{"compound": "PdNi3", "space_group": "Pmmm", "method": "GGA-PBEsol", "mean atomic volume [Å³ per atom]": 12}
{"compound": "orthorhombic palladium disulfide", "method": "rev-vdW-DF2", "mean atomic volume [Å³ per atom]": 19, "measured": "volume = 18.99 Å³/atom (diffraction)"}
{"compound": "triclinic TiBr3 (titanium(III) bromide)", "space_group": "#2", "method": "PBE+D3(BJ)", "mean atomic volume [Å³ per atom]": 27, "measured": "volume = 27.89 Å³/atom (diffraction)"}
{"compound": "cubic YP (yttrium monophosphide)", "space_group": "#225", "method": "GGA-PBEsol", "mean atomic volume [Å³ per atom]": 22, "measured": "volume = 22.57 Å³/atom (diffraction)"}
{"compound": "rhombohedral InAlZnO4", "space_group": "#160", "method": "GGA-PBE", "mean atomic volume [Å³ per atom]": 12}
{"compound": "CuPt-type PtAg", "method": "GGA-PBE", "mean atomic volume [Å³ per atom]": 16}
{"compound": "tetragonal Zr2SnSiO8", "space_group": "#119", "method": "rigid-ion Morse (force field)", "mean atomic volume [Å³ per atom]": 12}
{"compound": "CeTe", "space_group": "Fm-3m", "method": "SevenNet-0 (machine-learned potential)", "mean atomic volume [Å³ per atom]": 32, "measured": "volume = 31.95 Å³/atom (diffraction)"}
{"compound": "rhombohedral Mg2TiSiO6", "space_group": "#146", "method": "GGA-PBEsol", "mean atomic volume [Å³ per atom]": 9}
{"compound": "orthorhombic Ga2Al2PAs3", "space_group": "#38", "method": "GFN1-xTB (tight binding)", "mean atomic volume [Å³ per atom]": 22}
{"compound": "Cd3Se2S", "space_group": "Cmc21", "method": "r²SCAN", "mean atomic volume [Å³ per atom]": 28}
{"compound": "monoclinic Li2Pd2PtSN8", "space_group": "#12", "method": "GGA-PBE", "mean atomic volume [Å³ per atom]": 11}
{"compound": "cubic LaN (lanthanum mononitride)", "space_group": "#225", "method": "optB88-vdW", "mean atomic volume [Å³ per atom]": 19, "measured": "volume = 18.50 Å³/atom (diffraction)"}
{"compound": "trigonal TiWCN", "space_group": "#156", "method": "GGA-PBE", "mean atomic volume [Å³ per atom]": 10}
{"compound": "monoclinic Pt2Pd3", "space_group": "#12", "method": "LDA", "mean atomic volume [Å³ per atom]": 14}
{"compound": "trigonal Re2MoO9", "space_group": "#164", "method": "r²SCAN+rVV10", "mean atomic volume [Å³ per atom]": 13}